crystal, symmetry, system, theory, remark, result, lab value
CoNiSi₄, R-3m, "substitutional Zn on the Si site (10-fold site), sublattice concentration 1/16", PET-OMat-S (machine-learned potential), -, energy of substitution 0.7 eV, -
Hf3ZrNb4N8, P-6m2, "B substituting for N (next to 3 Hf and 3 Nb), 1 in 16", r2SCAN, -, DOS within ~0.4 eV of EF 0.361 states/eV per atom, -
Hf4TiS10, C2/m, "sheet, 2 layers", PBE+D3(BJ), -, hole effective mass (harmonic mean over directions) 0.238 m0, -
In3GaBi4, I-42m, "(001) surface, 14.7 Å film", PET-OMat-S (machine-learned potential), -, E_surf 0.1 J/m², -
HfZrO₃S, Pmm2, "neutral Zr interstitial, 24-atom supercell, referenced to the pure elements", MACE-MPA-0 (machine-learned potential), -, formation energy 0.0 eV, -
rock-salt LaSb, Fm-3m, "neutral La vacancy, 32-atom cell", PBE, -, DOS within ~0.4 eV of EF 0.385 states/eV per atom, -
molybdenum monophosphide (MoP), P-6m2, "(11-20)-oriented surface, 9.7 Å thin film", optB88-vdW, -, DOS within ~0.2 eV of EF 0.904 states/eV per atom, -
GaAl₂PSb₂, P3m1, -, PET-OMat-S+D3(BJ) (machine-learned potential), -, cell volume per atom 26 Å³/atom, -
IrPtSi₂, -, "(100) slab, approximately 7 Å thick, indexed in the ordered unit cell, with Co on the outermost Ir sites", LDA, -, E_vac − EF 4.9 eV, -
TlYS₂, R-3m, -, r2SCAN, -, a-axis lattice constant 4.018 Å; cell parameter along the c axis 22.50 Å, "a = 4.04, c = 22.47 Å (alpha-NaFeO2 type)"
Mo3Ru, Fm-3m, -, PBE, -, compression modulus 264 GPa, -
L11 PtCu, -, "(10-10)-oriented surface, 4.7 Å thin film", PBE, -, E_surf 1.7 J/m², -
La2ScAlO6, Cm, -, SevenNet-l3i5 (machine-learned potential), -, cell volume per atom 16 Å³/atom, -
Sc2ZnPb, P4/mmm, -, PET-OMAD-S (machine-learned potential), -, cell volume per atom 21 Å³/atom, -
Sn₃SeTe₂, P-3m1, "(10-10)-oriented surface, 7.6 Å thin film", PBE, doubtful: it includes the strain energy of another functional's geometry, E_surf 0.2 J/m², -
tungsten sulfide selenide (WSeS), P-3m1, "neutral vacancy on the Se sublattice (site 2 of 2), 36-atom supercell, referenced to the pure elements", MS2, doubtful: it includes the strain energy of another functional's geometry, formation energy 2.7 eV, -
dinickel silicide (Ni₂Si), Pnma, "(010)-oriented surface, 7.4 Å thin film", PBE, -, E_vac − EF 5.0 eV, Ni2Si (Pnma): work function = 4.94 eV
SnSiO4, P-421m, "(100) surface, 11.3 Å film", r2SCAN, -, conduction band minimum below the vacuum level 4.9 eV, -
SnGeSTe, R3m, "(11-20)-oriented surface, 4.1 Å thin film", PBEsol, -, E_surf 0.2 J/m², -
Tl₃Al₃P₃SbAs₂, P31m, "neutral vacancy on the Tl sublattice (next to 3 P and 1 Sb), 36-site supercell", PBEsol, -, theoretical highest occupied to lowest unoccupied eigenvalue gap 0.000 eV, -
Cd₄Te₃Se, P-43m, -, PBE, -, theoretical largest gap near EF 0.505 eV; theoretical highest occupied to lowest unoccupied eigenvalue gap 0.505 eV, -
SnMgO₂, P4/nmm, "(100)-oriented surface, 4.7 Å thin film", PBE+D3, doubtful: it includes the strain energy of another functional's geometry, E_surf 1.4 J/m², -
NaLiTa₂O₆, Cmmm, -, LDA, -, cell volume per atom 11 Å³/atom, -
KMnS₂, C2/c, -, PBE, -, minimum interatomic distance 2.182 Å, -
silver gallium ditelluride (AgGaTe₂), I-42d, -, SevenNet-l3i5 (machine-learned potential), -, compression modulus 38 GPa, bulk modulus = 41.21 GPa (powder)
Ge₃Si₃N₈, Pm, "substitutional Al on the Ge site (site 2 of 3), sublattice concentration 1/6", PBE+D3, doubtful, cell spin magnetic moment 0.081 μ_B; maximum site-projected spin moment 0.148 μ_B, -
Ba₃Zr₂SnO₉, Cmmm, -, PBE, doubtful, electron effective mass m* 0.76 m0, -
Ge₃Sn, P-3m1, -, PBE+D3(BJ), doubtful: it includes the strain energy of another functional's geometry, heat of formation 0.1 eV per atom, -
HfThSi2O8, I-4m2, -, HSE03, -, theoretical energy gap 6.2 eV, -
GeBi₂Te₄, R3m, "ultrathin sheet, layer number N = 1", rVV10, doubtful, conduction band minimum below the vacuum level 5.2 eV, -
CsCl-type TiZn, -, "(110)-oriented surface, 6.6 Å thin film", PBE, -, E_vac − EF 4.3 eV, -
LiCuIn2Se4, I-4, "neutral Se vacancy, 32-atom cell, from the pure elements", PET-OMat-S (machine-learned potential), -, formation energy 1.9 eV, -